Simulation summary

crystal; space group; case; functional; remark; result; experiment
Pb4SnS4Te; I4mm; -0.5% [100] uniaxial strain; r2SCAN; -; "energy difference ΔE with respect to the unstrained lattice 0.119 meV atom⁻¹; axial stress under uniaxial loading (tensile positive) -0.260 GPa"; -
Rb2LiI3Br6; C2/m; -; PBEsol; -; mean atomic volume 37.8 Å³ per atom; -
Cr2FeGaN; P4/mmm; (001) plane strained biaxially by +1.2%; r2SCAN; -; net spin moment 1.56 μ_B/atom; -
Bi3InS2Te4; R3m; -; r2SCAN; -; directionally averaged hole effective mass (harmonic mean) 0.344 m0; -
Ti3Pd2PtIn3; P-62m; +2.4% [0001] uniaxial strain; HSE06; doubtful; mean atomic volume 17.8 Å³ per atom; -
Sc6PtSe2; P-62m; in the Sc6PtTe2 lattice; SCAN+rVV10; -; electronic density of states near the Fermi level (within about 0.2 eV) 1.196 states/eV per atom; -
Cd2OSe; I-42d; external pressure of 8 GPa; SCAN; -; calculated bandgap energy 0.30 eV; -
PuTl3; Pm-3m; -; PBEsol+SOC; -; "electronic density of states near the Fermi level (within about 0.4 eV) 1.499 states/eV per atom; maximum spin magnetic moment on a single atom 5.055 μB; maximum absolute local orbital moment 2.527 μB"; -
VMnFeGa; F-43m; +1.2% [111] uniaxial strain; PBEsol; -; "cell length a 5.698 Å; density 8.313 g/cm^3; mean nearest-neighbour (NN) spacing 2.458 Å; shortest center-to-vertex distance in the Mn coordination polyhedron 2.457 Å; maximum first-shell bond length around manganese 2.497 Å; average transverse strain -0.294 %"; -
Sr4GaSi3; Pmm2; -0.5% [001] uniaxial strain; WC; -; electronic density of states near the Fermi level (within about 0.2 eV) 0.349 states/eV per atom; -
Zr2Ti2IrCu; P4/mmm; -; HSE06; -; mean atomic volume 17.3 Å³ per atom; -
ordered In0.125Ga0.875Se0.875S0.125; P3m1; external pressure of 1.5 GPa; PET-OMat-S+D3(BJ) (machine-learned potential); -; mean atomic volume 23.7 Å³ per atom; -
rock salt burnt lime; Fm-3m; (110) plane strained biaxially by -1.2%; HSE06; -; "density 3.431 g/cm^3; mean nearest-neighbour (NN) spacing 2.370 Å; shortest center-to-vertex distance in the O coordination polyhedron 2.370 Å; maximum first-shell bond length around oxygen 2.393 Å; lattice strain perpendicular to the (110) planes 0.686 %"; unstrained CaO (lime, cubic, Fm-3m): density = 3.3 g/cm³
YCuO3; Pm-3m; -; PBEsol; -; "density 6.388 g/cm^3; mean nearest-neighbour (NN) spacing 2.022 Å; cell length a 3.735 Å; mean distance between the yttrium site and the 12 closest atoms 2.641 Å"; -
zirconium disulphide; P63mc; (0001) plane strained biaxially by -1%; LDA; -; directionally averaged hole effective mass (harmonic mean) 0.352 m0; -
Co2NiAl5; I4mm; -; PBEsol; -; mean atomic volume 12.4 Å³ per atom; -
C6H14AgN4O12; P-1; (001) plane strained biaxially by +2%; r²SCAN+D3(BJ); -; mean atomic volume 9.3 Å³ per atom; -
Hf4InC3; P63/mmc; -; PET-OMAD-S (machine-learned potential); -; mean atomic volume 14.8 Å³ per atom; -
CaRh2O6; P-31m; -; TM; -; net spin moment 0.44 μ_B/atom; -
fluorite-type CoSi2; Fm-3m; -; SevenNet-0 (machine-learned potential); -; mean atomic volume 12.9 Å³ per atom; volume = 12.87 Å³/atom (diffraction)
MoRhCoCu; F-43m; -; LDA; not the ground state; calculated bandgap energy 0.00 eV; -
ordered In0.75Ga0.25Te0.25Se0.75; R3m; -1.6% [11-20] uniaxial strain; HSE06+D3; -; mean atomic volume 30.1 Å³ per atom; -
CoPt4Ni3Si4; Pm; -; r2SCAN; -; "shortest center-to-vertex distance in the Ni coordination polyhedron 2.194 Å; maximum first-shell bond length around nickel 2.850 Å"; -
Rh5PtAl6; Cmmm; -; HSE12; -; calculated bandgap energy 0.00 eV; -